According to DFT (r2SCAN), anti-Ruddlesden-Popper Ba4Sb2O [I4/mmm] has a K<sub>0</sub> of 38 GPa.
According to DFT (r2SCAN), Hf<sub>3</sub>O<sub>8</sub>Zr [#121] has a K<sub>0</sub> of 197 GPa.
At the r²SCAN+rVV10 level, Ca<sub>2</sub>Sb [#139] shows a K<sub>0</sub> of 39 GPa.
According to r²SCAN+rVV10, CaPb3Te4 [R-3m] has a K<sub>0</sub> of 44 GPa.
At the DFT (r2SCAN) level, Ca<sub>2</sub>LiSi<sub>2</sub> [#12] shows a K<sub>0</sub> of 45 GPa.
According to DFT (r2SCAN), Al<sub>4</sub>FeMn [#123] has a K<sub>0</sub> of 116 GPa.
At the r²SCAN+rVV10 level, trigonal tellurium shows a K<sub>0</sub> of 25 GPa. Experimentally, Te (P3121) has a bulk modulus of 23.3 GPa (298 K).
At the DFT (r2SCAN) level, RbS<sub>8</sub>Sc<sub>5</sub> [#12] shows a K<sub>0</sub> of 50 GPa.
At the DFT (r2SCAN) level, CuN<sub>2</sub>NiSr<sub>2</sub> [#14] shows a K<sub>0</sub> of 74 GPa.
At the DFT (r2SCAN) level, Mn<sub>23</sub>Th<sub>6</sub> [#225] shows a K<sub>0</sub> of 68 GPa.
At the DFT (r2SCAN) level, AlHf<sub>2</sub>Si<sub>2</sub> [#71] shows a K<sub>0</sub> of 148 GPa.
At the DFT (r2SCAN) level, CaN<sub>2</sub> (calcium diazenide) [#139] shows a K<sub>0</sub> of 87 GPa. Measurements on CaN2 (I4/mmm) find a bulk modulus of 89 GPa (298 K, synchrotron powder XRD in a diamond-anvil cell).
At the DFT (r2SCAN) level, Ca<sub>2</sub>LaO<sub>6</sub>Ta [#7] shows a K<sub>0</sub> of 140 GPa.
At the DFT (r2SCAN) level, B<sub>3</sub>Mn<sub>5</sub> [#140] shows a K<sub>0</sub> of 194 GPa.
According to r²SCAN+rVV10, Ca<sub>6</sub>O<sub>8</sub>Sn [#225] (spin polarization neglected) has a K<sub>0</sub> of 111 GPa.
According to DFT (r2SCAN), CoFeSiTi [#216] has a K<sub>0</sub> of 210 GPa.
According to DFT (r2SCAN), LiZnPS4 [I-4] has a K<sub>0</sub> of 34 GPa.
At the r²SCAN+rVV10 level, Ba<sub>2</sub>Cl<sub>7</sub>Sc [#4] shows a K<sub>0</sub> of 28 GPa.
According to DFT (r2SCAN), CdK<sub>2</sub>Sb<sub>2</sub>Sr [#26] has a K<sub>0</sub> of 25 GPa.
At the DFT (r2SCAN) level, Mg3MnTe4 [P-4m2] shows a K<sub>0</sub> of 38 GPa.
At the DFT (r2SCAN) level, Hf2ZnB2 [Cmmm] shows a K<sub>0</sub> of 172 GPa.
At the DFT (r2SCAN) level, Cu<sub>7</sub>Zr<sub>2</sub> [#12] shows a K<sub>0</sub> of 152 GPa.
According to DFT (r2SCAN), Al<sub>2</sub>Ga<sub>4</sub>O<sub>9</sub> [#165] has a K<sub>0</sub> of 242 GPa.
At the DFT (r2SCAN) level, Rh<sub>8</sub>V [#139] shows a K<sub>0</sub> of 278 GPa.
At the DFT (PBEsol) level, cubic BAs [F-43m] shows a K<sub>0</sub> of 140 GPa. In the lab, it shows a bulk modulus of 148 GPa (cubic).
At the DFT (r2SCAN) level, Na<sub>2</sub>P<sub>2</sub>S<sub>6</sub> [#11] shows a K<sub>0</sub> of 13 GPa.
According to DFT (r2SCAN), AgCaMg [#62] has a K<sub>0</sub> of 42 GPa.
At the DFT (r2SCAN) level, GaGe<sub>3</sub>Ni<sub>2</sub> [#20] shows a K<sub>0</sub> of 127 GPa.
According to DFT (r2SCAN), GaN (gallium nitride) has a K<sub>0</sub> of 197 GPa. In experiments on it, the bulk modulus is 187 GPa (wurtzite, high-pressure X-ray diffraction).
At the DFT (r2SCAN) level, NiTa<sub>2</sub>O<sub>6</sub> (nickel tantalate) [#136] shows a K<sub>0</sub> of 210 GPa.
At the DFT (r2SCAN) level, rock-salt SnS [Fm-3m] shows a K<sub>0</sub> of 58 GPa. In experiments on SnS (alpha), the bulk modulus is 36.6 GPa.
At the DFT (r2SCAN) level, Bi2Si3O9 [P63/m] shows a K<sub>0</sub> of 58 GPa.